Computed values

formula, symmetry, functional, remark, result, measured
rubidium magnesium antimonide RbMg₄Sb₃, P4/mmm, r2SCAN+rVV10, -, ΔHf -0.60 eV per atom, -
titanium cobalt germanide TiCoGe, P6̄2m, DFT-r2SCAN, -, "absorption cross section per particle volume (C_abs/V) for a small sphere immersed in water, 400 to 700 nm 8.0 μm²/μm³; absorption cross section per particle volume (C_abs/V) for a small sphere immersed in water, 700 to 1350 nm 2.3 μm²/μm³", -
cubic K2TeBr6, Fm-3m, r2SCAN+rVV10, -, band-gap shift per unit pressure -131 meV/GPa; calculated band gap volume deformation potential 2.26 eV; calculated derivative of the smallest direct gap with respect to ln V 1.15 eV; bulk modulus 17.3 GPa, -
SrAl2Sn2, P-3m1, DFT-r2SCAN, -, mean Bader atomic volume of strontium 21.1 Å³; mean Bader atomic volume of aluminum 14.2 Å³; mean Bader atomic volume of tin 45.4 Å³, -
AuNb2S6, C2/m, r2SCAN+rVV10, -, unscreened plasma energy of the conduction electrons 2.12 eV; lowest bare plasma energy over all polarisations 0.55 eV; lowest plasmon frequency 21.02 eV; onset of interband transitions 0.37 eV; solar absorptivity of the opaque material 65 %; daylight transmittance of a 10 nm film 44 %, -
ScMg3Ag2, Pmc21, DFT-r2SCAN, -, "absorption cross section per particle volume (C_abs/V) for a small sphere immersed in water, 400 to 700 nm 17 μm²/μm³; absorption cross section per particle volume (C_abs/V) for a small sphere immersed in water, 700 to 1350 nm 3.7 μm²/μm³", -
Y₅ZrIr₆ intermetallic, Cmmm, DFT-r2SCAN, -, ΔHf -0.87 eV per atom, -
YbAuGaAl₂ intermetallic, I4mm, DFT-r2SCAN, -, Ga 4s orbital occupancy per atom 1.0; centroid of the occupied Ga 4s PDOS (EF = 0) -6.98 eV; Ga 4p orbital occupancy per atom 2.5; centroid of the occupied Ga 4p PDOS (EF = 0) -3.00 eV; Al 3p orbital occupancy per atom 2.1; centroid of the occupied Al 3p PDOS (EF = 0) -3.83 eV, -
La₂AgSn₈ intermetallic, P4/mmm, DFT-r2SCAN, -, L* 88; a* value 0.00; yellowness (b*) 5; metric chroma C*ab 5, -
Nb₃AuSn intermetallic, P2₁/m, DFT-r2SCAN, -, avg. Bader charge (Nb) 0.56 e; avg. Bader charge (Au) -1.13 e; avg. Bader charge (Sn) -0.56 e, -
Ni3As, I-4, DFT-r2SCAN, -, ΔHf -0.16 eV per atom, -
Cu₆AuZn₅ intermetallic, Immm, DFT-r2SCAN, -, unscreened plasma energy of the conduction electrons 7.97 eV; lowest bare plasma energy over all polarisations 7.49 eV; lowest plasmon frequency 12.74 eV; −ε1/ε2 at 633 nm 5.9; solar absorptivity of the opaque material 17 %; daylight transmittance of a 10 nm film 56 %, -
cesium samarium terbium sulfide Cs₃Sm₂TbS₆, C2/m, DFT-HSE06, 4f levels left out, calculated min. direct gap 3.30 eV, -
Pu₂ClF₄, R3̄m, r2SCAN+U, -, interband ε2 at 3 eV 0.54; interband ε2 at 5 eV 0.96, -
rubidium copper manganese bromide Rb₃Cu₂MnBr₈, P3̄m1, r2SCAN+U+rVV10, -, avg. Bader charge (Rb) 0.87 e; avg. Bader charge (Cu) 0.68 e; avg. Bader charge (Mn) 1.35 e; avg. Bader charge (Br) -0.66 e, -
Heusler Co₂TiSn, Fm3̄m, DFT-r2SCAN, -, reflectivity at 450 nm 57 %; reflectivity at 550 nm 61 %; reflectivity at 633 nm 55 %; reflectivity at 650 nm 53 %, -
calcium cadmium uranium sulfide Ca₂CdUS₆, R3, r2SCAN+rVV10, -, VBM-referenced center of mass of the occupied S 3p partial DOS -1.45 eV, -
sodium calcium bromide Na₆CaBr₈, Fm3̄m, r2SCAN+rVV10 shifted to the HSE06 gap, -, refractive index extrapolated to infinite wavelength 1.70; high-frequency dielectric constant 2.89; RI at 589 nm 1.73; Vd 36; lowest photon energy with direct absorption coefficient α_dir ≥ 1 μm⁻¹ 5.63 eV; calculated E_onset − Eg 0.01 eV, -
Pd₁₂AuIn₃ intermetallic, P4/mmm, DFT-r2SCAN, -, V/N 15.8 A^3/atom, -
Pt₁₅Zn₄Sn intermetallic, P4/mmm, DFT-r2SCAN, -, spectral width of the indefinite-permittivity range 0.00 eV; ⟨ε2^inter⟩ (800–2500 nm) 42, -
cesium iron chromium oxide CsFeCr₂O₈, C2/m, r2SCAN+U, -, electron effective mass m* 3.00 m₀, -
FeNi₃ intermetallic, Pnma, DFT-r2SCAN, -, net spin moment 1.27 μB per atom, FeNi3 (Pm-3m): saturation moment per atom = 1.183 μB (magnetic induction)
NpCr₂Si₂C, P4/mmm, DFT-r2SCAN, -, reflectivity at 450 nm 46 %; reflectivity at 550 nm 49 %; reflectivity at 633 nm 47 %; reflectivity at 650 nm 48 %, -
rubidium silver indium fluoride RbAgInF₆, C2, DFT-r2SCAN, -, net spin moment 0.11 μB per atom, -
thallium barium tungsten fluoride Tl₂BaWF₈, P1̄, r2SCAN+U, -, electron effective mass m* along a direction tilted 29° from the reciprocal axis a* 11 m₀; electron effective mass me* at 13° to [11̄1] 20 m₀, -
scandium sulfide Sc₃S₄, I4/mmm, DFT-r2SCAN, -, electronic DOS at the Fermi energy 0.26 per eV per atom, -
bismuth palladium oxide BiPd₃O₆, Cmmm, DFT-r2SCAN, -, O 2p orbital occupancy per atom 4.9; centroid of the occupied O 2p PDOS (EF = 0) -4.58 eV, -
(H₃O)C₂O₂Cl₂F·5H₂O, P1̄, r2SCAN+rVV10, -, avg. Bader charge (C) 1.38 e; avg. Bader charge (H) 0.65 e; avg. Bader charge (O) -1.27 e; avg. Bader charge (Cl) -0.18 e; avg. Bader charge (F) -0.67 e, -
Cs2Mg2W3O12, P213, DFT-r2SCAN, -, Pugh ratio (K/G) 1.43; compressional wave velocity 3.94 km/s; transverse acoustic velocity 2.37 km/s; average sound velocity 2.62 km/s; Debye temp. 303 K; minimum lattice thermal conductivity 0.73 W/(m·K), -
C₁₆H₈In₂O₁₀, I4₁22, r2SCAN+rVV10, -, avg. Bader charge (In) 2.11 e; avg. Bader charge (H) 0.21 e; avg. Bader charge (C) 0.42 e; avg. Bader charge (O) -1.26 e, -
Ba₁₂SrCa₃Ru₈O₃₆, P3̄m1, DFT-r2SCAN, -, conduction-band density-of-states effective mass 9.4 m₀; effective DOS Nc (T = 300 K) 7.2e+20 cm^-3; splitting between the lowest CB and the next like-spin CB 0.00 eV; effective hole mass 7.7 m₀; valence-band density-of-states effective mass 7.2 m₀; NV (300 K) 4.8e+20 cm^-3, -
sodium copper manganese oxide Na₂CuMnO₄, P2/m, r2SCAN+U, -, me* along b 1.2 m₀; electron effective mass me* at 2° to [101] 3.4 m₀; electron effective mass me* at 3° to [101̄] 43 m₀, -